Computed values

K2Fe(CO3)2 (#12) was studied in r2SCAN+U, where its volume equals 12.2 Å³ per atom.

Mg2RhAl3 (#166) was studied in r2SCAN meta-GGA, where its volume equals 16.6 Å³ per atom.

Within r2SCAN meta-GGA, MoCrB3 (#63) is found to have a volume of 8.7 Å³ per atom.

Within r2SCAN+rVV10, C16H17IN2O3 (P-1) is found to have a volume of 9.9 Å³ per atom.

C9H17NO2 (P-1) was studied in r2SCAN+rVV10, where its volume equals 7.9 Å³ per atom.

Within r2SCAN meta-GGA, LiGaSi2O6 (C2/c) is found to have a volume of 10.2 Å³ per atom. Experiment gives it a volume of 10.21 Å³/atom (diffraction).

TlFeCl4 (P21/m) was studied in r2SCAN+U+rVV10, where its volume equals 30.3 Å³ per atom.

Y3Mg3CuAuZn (#174) was studied in r2SCAN meta-GGA, where its volume equals 22.2 Å³ per atom.

BaGdCuO2(BO3) (#100) was studied in r2SCAN+U, where its volume equals 12.4 Å³ per atom.

Within r2SCAN meta-GGA, AuZn2 (#139) is found to have a volume of 15.3 Å³ per atom.

Zr6FeCo5 (Cmmm) was studied in r2SCAN meta-GGA, where its volume equals 16.5 Å³ per atom.

C6H2N3O7Tl (#14) was studied in r2SCAN+rVV10, where its volume equals 11.5 Å³ per atom. In the lab, it shows a volume of 12.70 Å³/atom (diffraction).

SrPt2GaSi (P4/nmm) was studied in r2SCAN meta-GGA, where its volume equals 19.0 Å³ per atom.

UAmS3 (#62) was studied in r2SCAN meta-GGA, where its volume equals 23.0 Å³ per atom.

Within r2SCAN+rVV10, C14H10ClN3Pd (#15) is found to have a volume of 10.4 Å³ per atom.

Within r2SCAN meta-GGA, LaPd3Ge2 (#194) is found to have a volume of 18.7 Å³ per atom.